compound	symmetry	system	method	remark	magnetization M [μB per atom]	observed
C2CuN2Se2	C2/m	at 0.5 GPa	HSE06+D3(BJ)	-	0.14	-
tetragonal Ga₅RuU	P4/mmm	-	TM	-	0.00	-
trigonal Sn₂InCo₉	P3̄m1	cell parameters taken from Co₉AuSn₂	r²SCAN	-	1.13	-
monoclinic Pd₃Fe₈Co	P2/m	-	HSEsol	-	2.36	-
RbCuMnTe2	I-4m2	-	PBEsol+SOC	-	1.00	-
triclinic ReTe₂Cl₁₂	P1̄	+2.4% uniaxial strain parallel to [001]	r2SCAN+rVV10	-	0.20	-
tetragonal AlZn₇Eu₂	P4̄m2	-1% uniaxial strain parallel to [110]	HSE06	-	1.45	-
tetragonal Co₃CePu₄	I4/mcm	-	AM05	doubtful	2.47	-
KNdSe2	R-3m	-	MS1	not the ground state	0.75	-
monoclinic NiPt₂Fe₃	C2/m	P = 9 GPa	HSE12s	-	1.90	-
MnAuLi	I4mm	on the lattice of MnAuAg	PBEsol	-	1.37	-
tetragonal Co₂CaGe₂	I4/mmm	cell parameters taken from CaCo₂Sn₂	HSE06	doubtful: the cell isn't fully relaxed	0.75	-
Sc3CrN4	P2/c	-	optPBE-vdW	-	0.00	-
orthorhombic Fe₃Se	Cmcm	-	HISS	-	2.45	-
rhombohedral CrLi₂NaF₆	R3̄	-	PBEsol	-	0.30	-
orthorhombic Pd₃Ni₃V₂	Fmmm	cell parameters taken from V₂Pd₃Au₃	r²SCAN	doubtful	0.35	-
monoclinic manganese(III) fluoride (MnF₃)	C2/c	↑↑↓↓ spin order	r2SCAN-L	-	0.00	-
monoclinic V₂ZrTe₄	Cm	-	HSE06	-	0.00	-
trigonal GaCoSrO₆	P312	cell parameters taken from SrIrGaO₆	PBEsol	-	0.44	-
monoclinic BiMn₂Na₃O₆	C2	(001) in-plane biaxial strain of +1.5%	HSE06	-	0.00	-
monoclinic Ni₂Pd₂CoMn	P2/m	+0.75% uniaxial strain parallel to [010]	HSE06	-	1.52	-
orthorhombic Co₄RuSi₅	Cmmm	-	r²SCAN	-	0.35	-
L12 InNi₃	-	applied [110]–[001] shear of +3.6%	WC	-	0.12	-
D03 triiron silicide	-	-4.5% uniaxial strain parallel to [111]	MN15-L	-	1.73	unstrained Fe3Si (Fm-3m): saturation moment per atom 1.2 μB (saturation magnetization)